Calculated properties

DFT-r2SCAN gives scheelite gadolinium tantalate a density of 8.72 g/cc, an energy above the convex hull of competing phases of 16 meV atom⁻¹ and a cohesive energy of 7.39 eV/atom. r²SCAN+U+rVV10 gives triclinic CuFeO₃ in P1̄, no. 2 a shear modulus of 52 GPa and a modulus of elasticity of 132 GPa. r²SCAN+rVV10 predicts that monoclinic Ba₃Ge₂Se₇ in P2₁/c, no. 14 has a density of 5.08 g/cc, an energy above the convex hull of competing phases of 8 meV atom⁻¹ and a cohesive energy of 4.25 eV/atom. r²SCAN+rVV10 predicts that the (110) triclinic BaGa₂SiSe₆ surface in P1, no. 1 has a surface formation energy of 0.5 J m-2. DFT-r2SCAN predicts that rhombohedral Zr₄CuC₂N in R3̄m, no. 166 has an average volume per atom of 14 Å3/atom. r²SCAN+rVV10 gives the (001) monoclinic Y₃BiS₆ surface in P2₁/m, no. 11 a surface formation energy of 0.7 J m-2. Experiment gives Ba2YGaTe5 (Cmc21) a volume of 34.73 Å³/atom (153 K, diffraction). r²SCAN+rVV10 predicts that Ba2YGaTe5 in Cmc21 has an average volume per atom of 35 Å3/atom. r²SCAN, without spin-orbit coupling, over all directions predicts that Cu2ZnSiTe2S2 in C2 has an electron effective mass of 0.20 mₑ. r²SCAN (on a learned potential's structures, which DFT didn't relax again where its forces were small, with any size correction from that potential's own relaxations) gives Ba3NiO4 in R-3c a diffusion barrier of interstitial copper along the most favourable path of 0.656 eV. DFT-r2SCAN predicts that cubic LiZrCu₄ in F4̄3m, no. 216 has a density of 7.08 g/cc, an energy above the convex hull of competing phases of 36 meV atom⁻¹, a cohesive energy of 3.91 eV/atom and an electronic density of states at the Fermi level N(EF) of 0.60 per eV per atom. In the lab, LaMn2Si2 (I4/mmm) shows an ordered moment of 2.4 μB (for Mn, 2 K, neutron diffraction) and a net moment of 0.688 μB/atom (give or take 0.08, the ferromagnetic component of a canted order, at 3 K, by neutron diffraction, on a powder). DFT-r2SCAN predicts that tetragonal LaMn₂Si₂ in I4/mmm, no. 139 has a maximum magnetic moment on an individual atom of 3.54 μ_B, a spontaneous magnetization of 0.00 T, an unsigned degree of spin polarisation at EF of 0.00 % and an energy of the lowest non-ferromagnetic order relative to the ferromagnetic state of -127 meV per magnetic atom. derived from HSE06, and from the study of self-trapping (r²SCAN, with the carrier's self-interaction removed), with any spin-orbit correction predicts that monoclinic Pb₂TeO₅ in C2/c, no. 15 has a calculated band gap (including any spin-orbit correction) minus the self-trapped electron level depth of 1.74 eV.